First-principles data

Calculations on PbVO3 (P21/m) with BEEF-vdW yield a mean atomic volume of 16.4 Å³ per atom. Measurements on PbVO3 (P4mm) find a volume of 13.49 Å³/atom (293 K, diffraction).

With HSE06, we obtain for OsTlBr6 (R-3m) a theoretical energy gap of 1.43 eV.

Calculations on HgMgTe2 (No. 160) with r2SCAN yield a density of 5.758 g cm⁻³, an average nearest-neighbor distance of 2.812 angstrom, an a of 4.624 angstrom, a lattice constant c of 22.43 angstrom and an average distance from the Te site to its 4 nearest neighbors of 2.823 angstrom.

Calculations on Zr6RuCd2 (P-62m) with r2SCAN yield a mean atomic volume of 21.7 Å³ per atom.

With r2SCAN, we obtain for La2Hg6SiGe (No. 38) a theoretical energy gap of 0.00 eV.

With r2SCAN+D3(BJ), we obtain for NO2 (No. 2) (at 4.5 GPa) a Hill shear modulus of 13.02 GPa, a Hill Young's modulus EH of 35.18 GPa and a VRH Poisson's ratio of 0.351.

Calculations on La4RhZn3 (No. 25) with PBEsol yield a heat of formation of -0.35 eV atom⁻¹.

With r2SCAN, we obtain for Sc3VRu4 (R-3m) (+1.5% biaxial strain in the (0001) plane) an a of 4.511 angstrom, a lattice constant c of 21.47 angstrom, a density of 7.769 g cm⁻³, an average nearest-neighbor distance of 2.595 angstrom, a d_min(Ru–first shell) of 2.551 angstrom and a maximum first-shell Ru–neighbour separation r_max of 3.318 angstrom.

Calculations on Ge3NO4F3 (No. 146) with rev-vdW-DF2 yield a mean atomic volume of 16.6 Å³ per atom.

Calculations on Ba2CdIn7 (P-4m2) with PET-OMAD-S (machine-learned potential) yield a heat of formation of -0.39 eV atom⁻¹.

With r2SCAN, we obtain for Ti3MoMn4 (No. 69) a net magnetic moment μ of 0.16 Bohr magnetons per atom.

With PBEsol, we obtain for NbIrCo2 (No. 38) (uniaxial strain ∥ [010]: -2%) a density of states within about 0.2 eV of the Fermi energy of 0.806 states/eV per atom, a strain-induced change in total energy of 6.952 meV/atom and a uniaxial stress (tension positive) of -8.743 GPa.

Calculations on CoNiCu3 (No. 8) (sheared by +5.4% between the [001] and [010] axes) with EAM (force field) yield a strain-induced change in total energy of 9.339 meV/atom and a stress in shear of 4.764 GPa.

Calculations on C20H8Cl2Mn2O8S2 (P-1) with LDA yield a heat of formation of -0.37 eV atom⁻¹.

With SevenNet-0 (machine-learned potential), we obtain for TiMoCN (No. 160) a heat of formation of -0.82 eV atom⁻¹.

Calculations on Ba3TaTi2O9 (No. 164) with HSE06 (remark: doubtful: it includes the strain energy of another functional's geometry) yield a heat of formation of -3.21 eV atom⁻¹.

Calculations on WSe3O12 (No. 5) (uniaxial strain ∥ [001]: +1%) with PBEsol yield a mean atomic volume of 9.9 Å³ per atom.

Calculations on Hf5Cd4Al (No. 123) (under biaxial strain of +0.5% in the (001) plane) with HISS yield a mean atomic volume of 20.6 Å³ per atom.

With BEEF-vdW, we obtain for Nb3B2 (P4/mbm) a density of states within about 0.2 eV of the Fermi energy of 0.270 states/eV per atom.

With r2SCAN, we obtain for CsRbI2O6 (No. 6) a heat of formation of -1.12 eV atom⁻¹.

Calculations on Cd5HgSe4Te2 (No. 156) with PBEsol yield a min. optical phonon freq. at Γ (imag. as negative) of 19.35 cm^-1.

With LDA, we obtain for Hf2Pb (No. 140) (remark: doubtful) a density of states within about 0.2 eV of the Fermi energy of 0.387 states/eV per atom.

With PBEsol, we obtain for TiSb3P (Pm) (+3% uniaxial strain along [010], other dimensions held) (remark: doubtful) a strain-induced change in total energy of 6.830 meV/atom.

Calculations on Ti6NiAl (Pm-3) (+0.5% biaxial strain in the (001) plane) with PET-OMAD-S (machine-learned potential) yield a mean atomic volume of 15.3 Å³ per atom.